We ran PBE0-1/3 on Ti2Sn2S5Se3 (space group P3m1) and found that its computed min. direct gap is 2.190 eV. When Cu$_{2}$LiMg$_{3}$ (space group P4/mmm) is calculated with r2SCAN meta-GGA (remark: doubtful), the unit-cell parameter c is 10.11 Å. We ran HSE06 hybrid DFT on a two-dimensional crystal of ordered InTe$_{0.5}$Se$_{0.5}$ (remark: doubtful) and found that its ionization energy is 6.20 eV. When Cu$_{2}$Ni$_{9}$Fe (space group P4/mmm) (-1.2% strain applied along the [001] axis) is calculated with EAM (force field), the volume per atom is 11.1 Å³ per atom. We ran B3LYP on LiH$_{3}$N$_{3}$C$_{3}$Se$_{3}$Cl (space group R3m) (pressurized to 4 GPa) and found that its computed band gap is 1.99 eV. When Al$_{6}$Zn$_{6}$ScY$_{2}$ (space group Fmmm) (-2.4% strain applied along the [001] axis) is calculated with PET-OMat-S (machine-learned potential), the energy relative to the unstrained structure is 4.251 meV per atom and the longitudinal stress in uniaxial tension (+) or compression (−) is -3.189 GPa. We ran PET-OMat-S (machine-learned potential) on NbPd2CoSi4 (space group Pm) and found that its lowest optical-branch frequency at the BZ center (negative for an imaginary mode) is 86.71 cm⁻¹. When Ga$_{2}$Ta$_{2}$Fe (space group P4/mbm) is calculated with DFT (PBEsol), the density of states within about 0.2 eV of the Fermi energy is 0.578 states/eV per atom, the spin polarization near the Fermi level is 4.72 % and the largest local magnetic moment (spin contribution) is 1.550 μB. We ran DFT (PBEsol) on Co2Hf3Si4 (space group C2/m) and found that its density of states within about 0.2 eV of the Fermi energy is 0.575 states/eV per atom. We ran DFT (PBEsol) on ordered Zn$_{0.375}$Hg$_{0.625}$S (space group Pm) and found that its volume per atom is 22.9 Å³ per atom. We ran r2SCAN meta-GGA on Sn$_{2}$NiCuAg$_{4}$ (space group Pm) and found that its heat of formation is 0.08 eV atom⁻¹. When ZrNbO4 (space group R-3m) (-1% uniaxial strain along [0001]) is calculated with r2SCAN meta-GGA, the density of states within about 0.2 eV of the Fermi energy is 1.022 states/eV per atom, the energy relative to the unstrained structure is 0.303 meV per atom and the longitudinal stress in uniaxial tension (+) or compression (−) is -1.292 GPa. When ordered inverse spinel TiZn$_{2}$O$_{4}$ (under biaxial strain of +1.5% in the (001) plane) is calculated with HSE06 hybrid DFT, the lattice strain perpendicular to the (001) planes is -1.896 %. When HfZr2Pt4Bi4 (space group I-42m) is calculated with HSE06 hybrid DFT, the volume per atom is 24.2 Å³ per atom. When chloranil (C$_{6}$Cl$_{4}$O$_{2}$) (pressurized to 4.5 GPa) is calculated with r2SCAN+rVV10, the reciprocal of the direction-averaged inverse hole effective mass is 1.507 m_e. We ran DFT (PBEsol) on Sb$_{2}$AsBi (space group I$\bar{4}$2d) and found that its volume per atom is 26.8 Å³ per atom. When ordered Ba$_{3}$Mo$_{0.5}$W$_{0.5}$O$_{6}$ (space group R$\bar{3}$) (under biaxial strain of -2% in the (10$\bar{1}$0) plane) is calculated with HSE06 hybrid DFT, the unit-cell parameter c is 11.80 Å, the density is 5.994 g/cc, the mean nearest-neighbour distance is 2.129 Å, the shortest Ba–neighbor distance in the first coordination shell is 2.589 Å, the distance from Ba to its farthest first-shell neighbor is 2.756 Å and the lattice strain perpendicular to the (10$\bar{1}$0) planes is 2.080 %. We ran HSE06 hybrid DFT on In$_{4}$NP$_{2}$As (space group P$\bar{4}$m2) (Pmm2 configuration, 57% heteroatomic pairs) and found that its computed band gap is 0.28 eV. When C$_{3}$H$_{6}$N$_{8}$ (space group P$\bar{1}$) (under biaxial strain of +1% in the (001) plane) is calculated with rVV10, the volume per atom is 8.6 Å³ per atom. Experiment gives unstrained C3H6N8 (P-1) a volume of 8.57 Å³/atom (150 K, diffraction). When CoCdMgAs$_{2}$O$_{8}$ (space group P1) (under biaxial strain of +0.8% in the (001) plane) is calculated with DFT (PBEsol) (remark: doubtful), the electron effective mass m* is 7.27 m_e. We ran DFT (PBEsol) on Sn$_{4}$Rh (space group P3$_{1}$21) (pressurized to 2 GPa) and found that its density of states within about 0.4 eV of the Fermi energy is 0.328 states/eV per atom. We ran HSE06 hybrid DFT on SnZnCu$_{2}$S$_{2}$Se$_{2}$ (space group P1) (P1 configuration, 67% heteroatomic pairs) (remark: doubtful: it includes the strain energy of another functional's geometry) and found that its energy relative to the C2 ordering is -2.149 meV per atom. When TiCo2Ga (space group Fm-3m) is calculated with AM05+SOC, the magnetic moment is 0.24 μB per atom. When it is measured, the saturation moment per atom is 0.1875 μB. We ran HSE06+D3(BJ) on Al7PAs6 (space group R3m) and found that its computed band gap is 2.09 eV.